Within DFT-r2SCAN, YSi2 in P6/mmm is found to have a length of lattice vector a of 4.081 angstrom, a unit-cell edge length c of 3.981 angstrom, a D_calc of 4.195 g/cm^3, a mean nearest-neighbour (NN) spacing of 2.599 angstrom, a shortest Y nearest-neighbour distance of 3.085 angstrom and a distance from yttrium to the furthest atom in its first coordination sphere of 3.085 angstrom. In experiments on it, a = 3.85, c = 4.14 Å (diffraction) and the density is 4.265 g/cm³ (hexagonal, X-ray).